compound & symmetry & case & method & remark & result & lab value \\
\hline
Pd$_{3}$Co$_{3}$FeMn & Pmmm & [100], [001] shear strain component = +1.5% & DFT (LDA) & - & electronic density of states near the Fermi level (within about 0.2 eV) 1.272 states/eV per atom; spin polarization around the Fermi energy -2.84 %; maximum local spin moment 2.849 μB; strain energy 1.182 meV/atom; shearing stress 2.111 GPa & - \\
BiSb3Se3Te3 & R3m & - & SevenNet-0+D3(BJ) (machine-learned potential) & - & formation energy per atom -0.26 eV/atom & - \\
TiPbN$_{2}$ & P4/nmm & - & vdW-DF & doubtful: the gap is so narrow that the bands may be inverted & reciprocal of the direction-averaged inverse hole effective mass 0.335 m₀ & - \\
Pb2SSe & R-3m & - & SevenNet-0 (machine-learned potential) & - & energy relative to the Pmm2 phase -7.96 meV/atom & - \\
AlB$_{3}$N$_{3}$P & Imm2 & pressurized to 4.5 GPa & HSE06@PBE & - & theoretical band gap E$_{g}$ 1.65 eV & - \\
GaAlAs2 & Cm & - & DFT-PBEsol & - & formation energy per atom -0.36 eV/atom & - \\
HfSrSb$_{2}$Te$_{2}$ & P4mm & (100) plane strained biaxially by -1.5% & PET-OMAD-S+D3(BJ) (machine-learned potential) & - & strain energy 2.760 meV/atom; ⟨σ$_{∥}$⟩ (tension positive) -1.153 GPa & - \\
ordered GaP$_{0.875}$As$_{0.125}$ & R3 & - & DFT-PBEsol & - & formation energy per atom -0.25 eV/atom & - \\
rock-salt ZrC & Fm-3m & - & DFT-r2SCAN & - & Poisson's ratio (Voigt–Reuss–Hill average) 0.202; longitudinal acoustic velocity (polycrystalline average) 8.380 km/s; transverse acoustic velocity v$_{T}$ in polycrystalline form 5.123 km/s; θ$_{D}$ from the mean sound velocity 714.7 K & Poisson's ratio 0.2, longitudinal speed of sound 8.24 km/s (298 K), Debye temperature 649 K (calorimetric, per gram-atom basis, average or preferred value, low-temperature heat capacity) \\
RbYCr2O6 & P4/mmm & - & PET-OMat-S (machine-learned potential) & - & V/N 11.6 Å^3/atom & - \\
ordered CdSe$_{0.5}$Te$_{0.5}$ & P3m1 & (0001) plane strained biaxially by +3% & PET-OMat-S (machine-learned potential) & without LO-TO splitting & maximum zone-center phonon frequency (no LO-TO splitting) 159 cm⁻¹ & - \\
MoP & P-6m2 & -2.25% biaxial strain in the (0001) plane & DFT-PBE & - & V/N 14.1 Å^3/atom & unstrained MoP (P-6m2): volume 14.35 Å³/atom (diffraction) \\
MoO$_{2}$ & I4$_{1}$/amd & - & DFT (LDA) & doubtful: the run may have ended in a false, metastable or unconverged electronic or spin state & electronic density of states near the Fermi level (within about 0.2 eV) 1.195 states/eV per atom; spin polarization around the Fermi energy 5.42 %; maximum local spin moment 0.172 μB & - \\
AgLaO$_{3}$ & R-3c & R-3c symmetry prior to optimization & DFT-r2SCAN & - & V/N 13.5 Å^3/atom & - \\
In2GaAlN4 & Pm & +2% biaxial strain in the (010) plane & DFT-PBE & - & lattice parameter along the a axis 5.578 Å; b-axis lattice constant 3.308 Å; unit-cell edge length c 5.983 Å; mass per unit volume 5.752 g/cm^3; average nearest-neighbor distance 2.009 Å; shortest N nearest-neighbour distance 1.924 Å & - \\
ordered InSe$_{0.5}$S$_{0.5}$ & - & two-dimensional crystal & DFT (LDA) & - & theoretical minimum direct band gap 1.828 eV & - \\